When ZnTe (zinc blende, F-43m) is measured, the highest zone-centre phonon is 177 cm⁻¹ (single crystal, 300 K, off-resonance Raman). According to r2SCAN+rVV10, wurtzite ZnTe in P63mc (remark: without LO-TO splitting) has an ω_max(Γ) of 182 cm⁻¹.

At the r2SCANh level, monoclinic BaCClNS in P2₁/m (remark: without LO-TO splitting) shows an ω_max(Γ) of 2149 cm⁻¹.

At the PBE0 level, monoclinic O₇Sc₂Ti₂ in C2/m (remark: without LO-TO splitting) shows an ω_max(Γ) of 899 cm⁻¹.

According to r2SCAN, CaAl2Si6O16 in P1 (remark: without LO-TO splitting) has an ω_max(Γ) of 1204 cm⁻¹.